Computed values

With revPBE, we obtain for the (11-20) surface of Ta2BP in R-3m (10.0 Å film) a density of states within about 0.2 eV of the Fermi level of 0.352 states/eV per atom.

With DFT (LDA), we obtain for zinc-blende SiGe in F-43m a volume of 21 Å³/atom.

With r2SCAN+D3(BJ), we obtain for the B32 LiAl (110) surface (d_slab = 11.2 Å) a density of states within about 0.2 eV of the Fermi level of 0.229 states/eV per atom.

With DFT (LDA), we obtain for Cs4Ba5Na3 in Amm2 a volume of 60 Å³/atom.

Calculations on an arsenic substitutional on selenium (AsSe) (site 1 of 3) in InGa3Se3S in P3m1, trigonal (on 1 of 12 sublattice sites) with PBE+D3(BJ) yield a substitution energy of 1.4 eV.

With DFT-PBE, we obtain for a neutral gallium interstitial (Ga(i)) in ScGa3O6 in P-3m1, trigonal (simulation box of 30 atoms) a largest shift of a host atom of 1.090 Å.

Calculations on HfZrN2 in Pmmn with DFT-PBE (remark: doubtful: it includes the strain energy of another functional's geometry) yield a formation energy of -1.7 eV/atom.

Calculations on the (010) surface of ScInAlN3 in Imm2 (6.7 Å film) with DFT-PBEsol yield a surface energy of 1.0 J/m2.

Calculations on a niobium substitutional on tantalum (NbTa) in Ta2Si in I4/mcm, tetragonal (on 1 of 16 sublattice sites) with DFT-r2SCAN yield a substitution energy of -0.1 eV.

Calculations on the neutral oxygen interstitial (O(i)) in Mg3SbBi in P3m1, trigonal (45-atom supercell at -0.8% (0001) epitaxial strain) with DFT-PBEsol yield a largest shift of a host atom of 0.838 Å.

Calculations on a selenium substitutional on chlorine (SeCl) in K2ClBr in R-3m, rhombohedral (14.3% Se doping) with DFT (LDA) yield a lattice constant a of 4.452 Å, a lattice constant c of 21.41 Å, a mean distance from the doped site to its 6 nearest neighbours of 3.191 Å and a change in volume per atom of 1.299 %.

With DFT-r2SCAN, we obtain for the NaNO2 (100) surface in Imm2, orthorhombic (d_slab = 8.9 Å) an electron affinity of 3.1 eV.

With DFT-PBEsol, we obtain for the (100) surface of HfTiO4 in C2/m (10.0 Å film) an ionization energy of 6.1 eV.

With DFT-PBE, we obtain for the GaNbO4 (110) surface in C2/m, monoclinic (d_slab = 10.8 Å) an electron affinity of 3.9 eV.

Calculations on an aluminum substitutional on zinc (AlZn) (site 3 of 4) in MgZn2S3 in R3m, rhombohedral (on 1 of 16 sublattice sites) with DFT-PBEsol (remark: doubtful: it includes the strain energy of another functional's geometry) yield a substitution energy of 0.9 eV.

With rev-vdW-DF2, we obtain for a neutral molybdenum-on-tungsten antisite defect (MoW) in WMoO6 in Pm, monoclinic (32-atom host supercell, chemical potentials taken from the elemental phases) a formation energy of 0.6 eV.

Calculations on a 2D form of Ge2MoCrTe6 in R3, rhombohedral (1 layer thick) with PBE+D3(BJ) yield a mean distance to the nearest neighbour of 2.603 Å, a height between the outermost atoms of 3.509 Å and a lattice constant a of 6.848 Å.

With DFT-r2SCAN, we obtain for TaWS2Se2 in P3m1 a density of states within about 0.4 eV of the Fermi level of 0.337 states/eV per atom.

With DFT-PBE, we obtain for the MgCd2O3 (11-20) surface in P3m1, trigonal (d_slab = 5.2 Å) a theoretical smallest direct gap of 1.259 eV.

When the (110) surface of ZnSe (F-43m) is measured, the ionisation energy is 6.82 eV ((110) face, photothreshold). Calculations on the ZnSe (110) surface (d_slab = 16.2 Å) with LDA+U yield an ionization energy of 6.0 eV.

Calculations on CuAgBr2 in P-4m2, tetragonal with DFT-r2SCAN (remark: doubtful: it includes the strain energy of another functional's geometry) yield an energy of mixing from AgBr and CuBr in the F-43m structure of 4.435 meV/atom.

With PBE+D4, we obtain for a neutral gold vacancy (VAu) in Au3Cu in Pm-3m, cubic (32-atom cell, Au-rich growth conditions) (remark: doubtful: it includes the strain energy of another functional's geometry) a formation energy of 1.1 eV.

In the lab, ScBO3 (R-3c) shows a = 4.759, c = 15.321 Å (calcite type). Calculations on calcite-type ScBO3 with DFT-PBEsol yield a lattice constant a of 4.765 Å and a lattice constant c of 15.22 Å.

Calculations on TiMo in C2/m, monoclinic with DFT-PBE (remark: doubtful: it includes the strain energy of another functional's geometry) yield a formation energy of 0.0 eV/atom.

With DFT-r2SCAN, we obtain for the CsTlClI (110) surface in P4mm, tetragonal (d_slab = 6.8 Å) a surface energy of 0.1 J/m2.

With DFT-PBEsol, we obtain for the RuNi2Cu2 (001) surface in C2/m, monoclinic (d_slab = 4.1 Å) a density of states within about 0.2 eV of the Fermi level of 1.075 states/eV per atom, a spin polarisation near the Fermi level of 7.39 % and a largest spin moment on one atom of 0.661 μB.

As measured, TiO2 (rutile, P42/mnm) has a mean surface energy of 2.2 J/m² (calorimetry). Calculations on the (100) surface of rutile TiO2 in P42/mnm (4.6 Å film) with DFT (LDA) (remark: doubtful: it includes the strain energy of another functional's geometry) yield a surface energy of 1.0 J/m2.

As measured, GeS (Pnma) has an electron affinity of 4.11 eV (photoemission ionisation energy minus band gap). With r2SCAN+rVV10, we obtain for a 2D form of α-GeS (1 layer thick) an electron affinity of 3.3 eV.

Calculations on Zn12SeSTe10 in P1, triclinic with DFT-r2SCAN yield a volume of 27 Å³/atom.

With DFT-r2SCAN, we obtain for a neutral N vacancy in GaScN2 in P-4m2 (32-atom cell, from the pure elements) a formation energy of 3.2 eV.

With PET-OMAD-S (machine-learned potential), we obtain for the NbW (010) surface in Cmme, orthorhombic (d_slab = 6.8 Å) a surface energy of 2.8 J/m2.

Calculations on the Ni (001) surface (d_slab = 6.9 Å) with DFT (LDA) yield a net magnetic moment of 0.7 μB/atom.